DFT results

CaCuP (P63/mmc), +1.5% biaxial strain in the (0001) plane by r²SCAN -> calculated band gap 0.22 eV [lab value: CaCuP (hexagonal, planar Cu-P sheets, P63/mmc): band gap 0.9 eV (film, optical transmission and reflection)]
Al2SSe (Pmn21, #31), -1% axial strain in the [001] direction by HSE06@PBE -> calculated band gap 2.40 eV
S5Se3W4 (P3m1, #156), (0001)-plane biaxial strain: -2% by HSE06@PBE -> calculated band gap 1.15 eV
CMo4N5Ta2 (P3m1, #156), (0001)-plane biaxial strain: +2% by r²SCAN -> calculated band gap 0.00 eV